Calculated properties

r2SCAN gives the (100) surface of Sr2ZrTiO6 (I4/m) (8.4 Å film) a conduction band minimum below the vacuum level of 2.90 eV.

HSE06@PBE predicts that a CsO$_{3}$Cl(100) slab (#31) (13.1 Å film) has an IP of 7.37 eV.

PBEsol gives a neutral potassium vacancy defect ($\mathrm{Vac_{K}}$) (12-fold site) in K$_{3}$NbO$_{8}$ (#121) (24-atom cell) a cell spin magnetic moment of 1 μ_B and a maximum local spin moment of 0.080 μ_B.

SevenNet-l3i5 (machine-learned potential) gives Pt2Si (I4/mmm) (remark: doubtful) a V/N of 15.8 A^3/atom. As measured, it has a volume of 15.49 Å³/atom (diffraction).